Task: estimate the GGA-PBEsol result for α-Ti (space group P63/mmc).
Answer: unit cell dimension a 2.901 Å, lattice parameter c 4.590 Å, theoretical density 4.752 g/cm^3, ⟨dNN⟩ 2.841 Å, min. Ti–1NN distance 2.841 Å and maximum first-shell Ti–neighbour separation r_max 2.901 Å
Experimentally, it has a = 2.95, c = 4.686 Å and a density of 4.5 g/cm³ (wire).

Q: What does GGA-PBEsol give for Zn2CdMg3Te6 (space group #156)?
A: The V/N is 31.7 A^3/atom.

Q: What does GGA-PBEsol give for zinc-blende ScP?
A: The V/N is 25.3 A^3/atom.
Measurements on ScP (Fm-3m) find a volume of 18.74 Å³/atom (diffraction).

Task: estimate the GGA-PBEsol result for In2GaAl3P6 (space group P-4m2) (-1% biaxial strain in the (110) plane) (remark: doubtful).
Answer: average electron effective mass 0.34 m_0

Q: What does GGA-PBEsol give for an ultrathin sheet of BiSb3Se6?
A: The unit cell dimension a is 4.025 Å, the length of lattice vector b is 6.982 Å, the ⟨dNN⟩ is 2.805 Å, the distance between the outermost atomic planes is 6.900 Å, the min. Sb–1NN distance is 2.721 Å and the maximum first-shell Sb–neighbour separation r_max is 3.044 Å.

Task: estimate the SevenNet-0 (machine-learned potential) result for Mn6RuPdN2 (space group P4/mmm) (remark: without LO-TO splitting).
Answer: ω_max(Γ) 569 cm-1

Task: estimate the PET-OMat-S (machine-learned potential) result for Ti3Hf2B2C3 (space group #8) (-1% equibiaxial strain in (010)).
Answer: V/N 11.6 A^3/atom

Q: What does GGA-PBEsol give for W5Ti2 (space group #69) (-0.75% uniaxial deformation along [001])?
A: The unit cell dimension a is 3.151 Å, the length of lattice vector b is 4.496 Å, the lattice parameter c is 30.89 Å, the theoretical density is 15.40 g/cm^3, the ⟨dNN⟩ is 2.703 Å and the min. W–1NN distance is 2.697 Å.